Simulation summary

With r2SCAN+rVV10, we obtain for As1 Mg1 Tl1 (F$\bar{4}$3m) a volume per atom of 24.5 Å^3/atom. Calculations on Os1 Ti1 W1 (P4mm) with DFT (r2SCAN) yield a volume per atom of 15.1 Å^3/atom. Calculations on Na7 O16 P5 (P1) with r2SCAN+rVV10 yield a volume per atom of 13.7 Å^3/atom. Calculations on Ga1 Rb1 Se2 (C2/c) with DFT (r2SCAN) yield a volume per atom of 32.3 Å^3/atom. Calculations on NbPdSn (F-43m) with DFT (PBEsol) yield a volume per atom of 19.8 Å^3/atom. Calculations on Ni1 Pd1 Zn2 (P4/mmm) with DFT (r2SCAN) yield a volume per atom of 12.8 Å^3/atom. Calculations on yttrium(III) bromide (YBr$_{3}$) (R$\bar{3}$) with HSE06+D3 yield a volume per atom of 33.0 Å^3/atom. With DFT (PBEsol), we obtain for Ca6 Mg1 Pd2 Sr1 (Fm$\bar{3}$m) a volume per atom of 35.1 Å^3/atom. With DFT (r2SCAN), we obtain for B4 Mo3 Sc1 (Pmm2) a volume per atom of 10.8 Å^3/atom. Calculations on Sr2GeS4 (P21) with r2SCANh yield a volume per atom of 25.6 Å^3/atom. With DFT (r2SCAN), we obtain for Ca1 F6 Hg1 Pb1 (P3m1) a volume per atom of 15.0 Å^3/atom. Calculations on CsPdSn (P21/m) with DFT (r2SCAN) yield a volume per atom of 34.4 Å^3/atom. With DFT (r2SCAN), we obtain for Al3 Zn1 (Pm$\bar{3}$m) a volume per atom of 15.7 Å^3/atom. With DFT (r2SCAN), we obtain for tetragonal PWO a volume per atom of 15.1 Å^3/atom. Experimentally, it has a volume of 14.91 Å³/atom (1 K, diffraction). Calculations on Ge1 La1 Sb1 (Cmcm) with r2SCAN+rVV10 yield a volume per atom of 27.0 Å^3/atom. Calculations on Al16 Li6 Pt7 (Fm$\bar{3}$m) with DFT (PBEsol) yield a volume per atom of 15.5 Å^3/atom. With DFT (r2SCAN), we obtain for BaBi2Sb2O9 (I4/mmm) a volume per atom of 13.7 Å^3/atom. With r2SCAN+D4, we obtain for titanium diselenide (TiSe$_{2}$) (R$\bar{3}$m) a volume per atom of 23.0 Å^3/atom. As measured, TiSe2 (P-3m1) has a volume of 21.60 Å³/atom (diffraction). With hybrid DFT (HSE06), we obtain for P3 Rb1 Zn4 (P4/mmm) a volume per atom of 21.1 Å^3/atom. As measured, it has a volume of 20.74 Å³/atom (200 K, diffraction). With r2SCAN+D4, we obtain for Hg2SbF7 (C2/m) a volume per atom of 17.6 Å^3/atom. Calculations on Cs3OI (P63/mmc) with r2SCAN+rVV10 yield a volume per atom of 38.9 Å^3/atom. With optB86b-vdW, we obtain for Li1 N2 Pa1 (I4$_{1}$/amd) a volume per atom of 13.9 Å^3/atom. Calculations on Ba1 H7 Na1 Os1 (P1) with DFT (r2SCAN) yield a volume per atom of 12.8 Å^3/atom. Calculations on S2 Tl1 Zr1 (R$\bar{3}$m) with DFT (PBEsol) yield a volume per atom of 22.6 Å^3/atom.